Formula	Space group	Case	Theory	Remark	Result	lab value
C$_{3}$H$_{2}$F$_{6}$O$_{4}$S$_{2}$	P2$_{1}$	under an applied pressure of 2 GPa	HSE06+D3	-	unit-cell parameter a 4.983 Å; unit-cell parameter b 8.806 Å; c lattice constant 8.787 Å; crystallographic density D$_{x}$ 2.454 g/cm3; average nearest-neighbor distance 1.315 Å; minimum first-shell distance around S 1.412 Å	C3H2F6O4S2 (P21): a = 5.429, b = 9.24, c = 9.298 Å (294 K, X-ray diffraction, on the paper's own axes)
Ti2Co3Al	P4/mmm	-0.75% biaxial strain in the (001) plane	DFT (PBEsol)	-	unit-cell parameter a 2.884 Å; c lattice constant 8.781 Å; crystallographic density D$_{x}$ 6.810 g/cm3; average nearest-neighbor distance 2.499 Å; minimum first-shell distance around Al 2.501 Å; longest center-to-vertex distance in the Al coordination polyhedron 2.501 Å	-
TaNbO4	Pmn21	-	r2SCAN meta-GGA	-	unit-cell parameter a 2.906 Å; unit-cell parameter b 9.901 Å; c lattice constant 4.933 Å; crystallographic density D$_{x}$ 7.907 g/cm3; average nearest-neighbor distance 1.992 Å; minimum first-shell distance around Ta 1.953 Å	-
C$_{2}$H$_{6}$N$_{10}$S$_{2}$	P$\bar{1}$	-	r2SCAN+D3(BJ)	-	unit-cell parameter a 5.434 Å; unit-cell parameter b 5.789 Å; c lattice constant 7.052 Å; crystallographic density D$_{x}$ 1.863 g/cm3; average nearest-neighbor distance 1.253 Å; minimum first-shell distance around N 1.047 Å	-
YNi$_{4}$Cd	F$\bar{4}$3m	-	r2SCAN meta-GGA	-	unit-cell parameter a 6.970 Å; crystallographic density D$_{x}$ 8.556 g/cm3; average nearest-neighbor distance 2.591 Å; minimum first-shell distance around Y 2.892 Å; longest center-to-vertex distance in the Y coordination polyhedron 3.018 Å	a = 7.031 Å (single crystal, 295 K, powder XRD with Si standard)
Ga$_{2}$As$_{2}$Se$_{3}$Te$_{3}$	P2/m	-0.5% uniaxial deformation along [010]	r2SCAN meta-GGA	-	unit-cell parameter a 6.749 Å; unit-cell parameter b 3.891 Å; c lattice constant 10.12 Å; crystallographic density D$_{x}$ 5.814 g/cm3; average nearest-neighbor distance 2.666 Å; minimum first-shell distance around Te 2.702 Å	-
C$_{4}$H$_{10}$N$_{12}$O$_{8}$	C2/c	under an applied pressure of 3 GPa	r2SCAN+D3(BJ)	-	unit-cell parameter a 25.67 Å; unit-cell parameter b 4.365 Å; c lattice constant 10.51 Å; crystallographic density D$_{x}$ 2.003 g/cm3; average nearest-neighbor distance 1.171 Å; minimum first-shell distance around O 0.980 Å	-
Ba$_{2}$Ag$_{2}$ZnO$_{2}$Se$_{2}$	I4/mmm	-	HSE06 hybrid DFT	-	unit-cell parameter a 4.234 Å; c lattice constant 20.20 Å; crystallographic density D$_{x}$ 6.836 g/cm3; average nearest-neighbor distance 2.542 Å	-
CrNi$_{2}$Rh	P4/mmm	-	r2SCAN meta-GGA	doubtful	unit-cell parameter a 3.618 Å; c lattice constant 3.663 Å; crystallographic density D$_{x}$ 9.433 g/cm3; average nearest-neighbor distance 2.558 Å	-
rhombohedral elemental sulfur	-	(0001) biaxial strain, ε = +1.5%	HSE06+D3	-	unit-cell parameter a 11.09 Å; c lattice constant 4.493 Å; crystallographic density D$_{x}$ 2.004 g/cm3; average nearest-neighbor distance 2.045 Å; minimum first-shell distance around S 2.045 Å; longest center-to-vertex distance in the S coordination polyhedron 2.045 Å	unstrained S (epsilon rhombohedral (S6 rings), R-3): density = 2.14 g/cm³; unstrained S (rhombohedral S6, R-3): a = 10.818, c = 4.28 Å (hexagonal axes)
Sc$_{2}$AgZn	Pmma	(001) biaxial strain, ε = +1%	r2SCAN meta-GGA	-	unit-cell parameter a 4.831 Å; unit-cell parameter b 3.392 Å; c lattice constant 9.526 Å; crystallographic density D$_{x}$ 5.599 g/cm3; average nearest-neighbor distance 2.897 Å; minimum first-shell distance around Zn 2.863 Å	-
BaMg$_{2}$AgSi	I4mm	-	DFT (PBEsol)	-	unit-cell parameter a 4.545 Å; c lattice constant 11.81 Å; crystallographic density D$_{x}$ 4.381 g/cm3; average nearest-neighbor distance 2.829 Å	-
Co$_{3}$CuAl$_{4}$	P3m1	-	r2SCAN+rVV10	-	unit-cell parameter a 2.678 Å; c lattice constant 16.62 Å; crystallographic density D$_{x}$ 5.604 g/cm3; average nearest-neighbor distance 2.501 Å	-
CaN$_{6}$	Fddd	(100) biaxial strain, ε = -1.2%	HSE06 hybrid DFT	-	unit-cell parameter a 5.986 Å; unit-cell parameter b 10.96 Å; c lattice constant 11.31 Å; crystallographic density D$_{x}$ 2.221 g/cm3; average nearest-neighbor distance 1.363 Å; minimum first-shell distance around Ca 2.531 Å	CaN6 (Fddd): a = 5.954, b = 11.036, c = 11.331 Å (single crystal, single-crystal X-ray diffraction, on the paper's own axes); unstrained CaN6 (Fddd): density = 2.2 g/cm³
Ti$_{8}$CoZn$_{3}$	P4/mmm	-	r2SCAN meta-GGA	-	unit-cell parameter a 3.000 Å; c lattice constant 20.90 Å; crystallographic density D$_{x}$ 5.632 g/cm3; average nearest-neighbor distance 2.713 Å; minimum first-shell distance around Zn 2.748 Å; longest center-to-vertex distance in the Zn coordination polyhedron 3.000 Å	-
Zr2AuAl3	R-3m	-	r2SCAN meta-GGA	-	unit-cell parameter a 5.342 Å; c lattice constant 12.85 Å; crystallographic density D$_{x}$ 7.222 g/cm3; average nearest-neighbor distance 2.795 Å	-
KSrGeO$_{3}$F	P$\bar{6}$m2	-	r2SCAN meta-GGA	-	unit-cell parameter a 5.797 Å; c lattice constant 4.607 Å; crystallographic density D$_{x}$ 3.299 g/cm3; average nearest-neighbor distance 2.030 Å	-
Fe$_{3}$Ni$_{4}$	R3	-	r2SCAN meta-GGA	-	unit-cell parameter a 6.585 Å; c lattice constant 6.238 Å; crystallographic density D$_{x}$ 8.557 g/cm3; average nearest-neighbor distance 2.448 Å	-
Mn$_{3}$CoSn$_{4}$	P4/mmm	-	DFT (PBEsol)	-	unit-cell parameter a 3.050 Å; c lattice constant 14.39 Å; crystallographic density D$_{x}$ 8.666 g/cm3; average nearest-neighbor distance 2.784 Å	-
CdHfF$_{6}$	P4/mmm	-	r2SCAN meta-GGA	-	unit-cell parameter a 4.189 Å; c lattice constant 8.883 Å; crystallographic density D$_{x}$ 4.312 g/cm3; average nearest-neighbor distance 2.022 Å; longest center-to-vertex distance in the F coordination polyhedron 2.095 Å	-
Ag3Co3Al	R3m	spins ferromagnetic	DFT (PBEsol)	-	unit-cell parameter a 2.699 Å; c lattice constant 45.18 Å; crystallographic density D$_{x}$ 9.220 g/cm3; average nearest-neighbor distance 2.591 Å	-
PtNi$_{4}$	I4/m	(001) biaxial strain, ε = +1.6%	DFT (PBEsol)	-	unit-cell parameter a 5.734 Å; c lattice constant 3.504 Å; crystallographic density D$_{x}$ 12.39 g/cm3; average nearest-neighbor distance 2.499 Å; minimum first-shell distance around Ni 2.488 Å; longest center-to-vertex distance in the Ni coordination polyhedron 2.607 Å	-
C$_{2}$I$_{4}$O$_{2}$Pt$_{2}$	C2/c	under an applied pressure of 6 GPa	HSE06+D3	-	unit-cell parameter a 9.703 Å; unit-cell parameter b 8.343 Å; c lattice constant 11.74 Å; crystallographic density D$_{x}$ 7.068 g/cm3; average nearest-neighbor distance 1.860 Å; minimum first-shell distance around C 1.137 Å	-
Cs2NaMnH6	P-3m1	+1.5% biaxial strain in the (0001) plane	DFT (PBEsol)	-	unit-cell parameter a 6.268 Å; c lattice constant 5.604 Å; crystallographic density D$_{x}$ 3.046 g/cm3; average nearest-neighbor distance 2.006 Å; minimum first-shell distance around Cs 3.036 Å; longest center-to-vertex distance in the Cs coordination polyhedron 3.167 Å	-